{"compound": "orthorhombic GaBPSb", "space_group": "Pmm2, no. 25", "method": "LDA", "lowest Γ-point phonon frequency excluding acoustic modes (imaginary reported as negative) [cm⁻¹]": 101.6}
{"compound": "hexagonal CrNbN2", "space_group": "P-6m2, no. 187", "system": "on the lattice of NbVN2", "method": "PBE", "theoretical bandgap energy [eV]": 0.00}
{"compound": "hexagonal FeInZn2O5", "space_group": "P63/mmc, no. 194", "method": "PBE+U", "max. atomic spin moment m_s [μB]": 4.320}
{"compound": "LuCd", "space_group": "Pm-3m", "system": "on the lattice of SmCd", "method": "r2SCAN", "theoretical bandgap energy [eV]": 0.00}
{"compound": "WRe2S3Se3", "system": "sheet, +1% biaxial strain in its plane", "method": "PBEsol", "remark": "doubtful", "electron affinity (EA) [eV]": 4.24}
{"compound": "alpha-GaN", "system": "+2% uniaxial strain along [1-100]", "method": "WC", "remark": "doubtful", "uniaxial stress (+ tensile, − compressive) [GPa]": 5.349}
{"compound": "monoclinic Zr2CoRuSi8", "space_group": "P2/m, no. 10", "system": "at 2.5 GPa", "method": "PET-OMat-S (machine-learned potential)", "atomic volume [A^3/atom]": 16.0}
{"compound": "orthorhombic PdTiSi2", "space_group": "Pmc21, no. 26", "system": "-1.2% uniaxial strain along [001]", "method": "SevenNet-l3i5 (machine-learned potential)", "remark": "doubtful: it relaxed to a cell whose proportions differ from the given one's by over 8%", "strain-induced change in total energy [meV per atom]": 0.481, "uniaxial stress (+ tensile, − compressive) [GPa]": -0.844}
{"compound": "SnS2", "system": "freestanding sheet", "method": "HSE06@PBE", "electron affinity (EA) [eV]": 5.01}
{"compound": "wurtzite HgS", "method": "PBEsol", "atomic volume [A^3/atom]": 25.5, "expt.": "HgS (F-43m): volume 25.05 Å³/atom (diffraction)"}
{"compound": "trigonal SiSe2", "space_group": "P3121, no. 152", "system": "+1% biaxial strain in the (0001) plane, other dimensions held", "method": "PBEsol", "mean distance to the closest neighbouring atom [Å]": 2.306, "smallest first-neighbour distance of selenium [Å]": 2.306, "longest Se–neighbour distance in the first coordination sphere [Å]": 2.312}
{"compound": "tetragonal TiPbSr2O6", "space_group": "P4/mmm, no. 123", "method": "PBEsol", "conduction-band effective mass [m_e]": 0.21}
{"compound": "orthorhombic Nb2SiS", "space_group": "Imm2, no. 44", "method": "SevenNet-0 (machine-learned potential)", "shear modulus (VRH average) [GPa]": 46.85, "Hill-averaged Young's modulus [GPa]": 123.9, "Poisson's ratio (Voigt–Reuss–Hill average)": 0.322, "polycrystalline longitudinal sound velocity [km/s]": 5.368, "polycrystalline transverse sound velocity [km/s]": 2.751, "Debye temperature Θ_D from the average sound velocity [K]": 360.4}
{"compound": "4H diamond (C)", "space_group": "P63/mmc", "method": "HSE06@PBE", "theoretical bandgap energy [eV]": 5.68, "expt.": "C (diamond, Fd-3m): band gap 5.47 eV (300 K)"}
{"compound": "sphalerite ZnTe", "system": "+2.4% biaxial strain in the (001) plane", "method": "PBEsol", "theoretical lowest direct bandgap [eV]": 1.015, "expt.": "unstrained ZnTe (F-43m): band gap 2.26 eV (bulk)"}
{"compound": "h-BN", "space_group": "P63/mmc", "system": "+1% biaxial strain in the (0001) plane", "method": "rVV10", "theoretical lowest direct bandgap [eV]": 3.528, "expt.": "BN (hexagonal (layered), P63/mmc): smallest direct gap 6.42 eV (film, 300 K, photocurrent excitation spectroscopy)"}
{"compound": "hexagonal RuGe", "space_group": "P63/mmc, no. 194", "system": "started as NiAs type", "method": "PBE", "formation energy from the elements [eV atom⁻¹]": -0.11}
{"compound": "BiO2", "space_group": "P42/mnm", "method": "PET-OMat-S (machine-learned potential)", "atomic volume [A^3/atom]": 16.0, "expt.": "BiO2 (P21/m): volume 23.80 Å³/atom (298 K, diffraction)"}
{"compound": "cubic LaIn", "space_group": "Pm-3m, no. 221", "system": "on the lattice of ThLa", "method": "PET-OMat-S (machine-learned potential)", "polycrystalline longitudinal sound velocity [km/s]": 2.719, "polycrystalline transverse sound velocity [km/s]": 1.293, "Debye temperature Θ_D from the average sound velocity [K]": 132.9}
{"compound": "Tl2InCl3", "space_group": "Cmmm", "method": "PBEsol", "theoretical density [g/cc]": 6.587, "mean distance to the closest neighbouring atom [Å]": 3.243, "lattice parameter a [Å]": 5.313, "lattice constant b [Å]": 15.93, "c-axis lattice parameter [Å]": 3.752, "mean bond length between the Cl site and its 8 nearest neighbours [Å]": 3.252}
{"compound": "rock-salt GeS", "system": "at 15 GPa", "method": "PET-OMAD-S (machine-learned potential)", "atomic volume [A^3/atom]": 16.2, "expt.": "GeS (Pnma) at ambient pressure: volume 20.48 Å³/atom (diffraction)"}
{"compound": "HfO2", "space_group": "Pca21", "system": "-1% biaxial strain in the (001) plane", "method": "PBEsol", "longest Hf–neighbour distance in the first coordination sphere [Å]": 2.201, "strain perpendicular to the (001) plane [%]": 0.675}
{"compound": "monoclinic GaIn2BSb4", "space_group": "Pm, no. 6", "method": "PET-OMat-S (machine-learned potential)", "bulk elastic modulus [GPa]": 46}
{"compound": "trigonal ordered In0.5Ga0.5S0.75Se0.25", "space_group": "P3m1, no. 156", "method": "PBE+D3(BJ)", "lattice parameter a [Å]": 3.760, "c-axis lattice parameter [Å]": 16.03, "theoretical density [g/cc]": 4.607, "mean distance to the closest neighbouring atom [Å]": 2.476}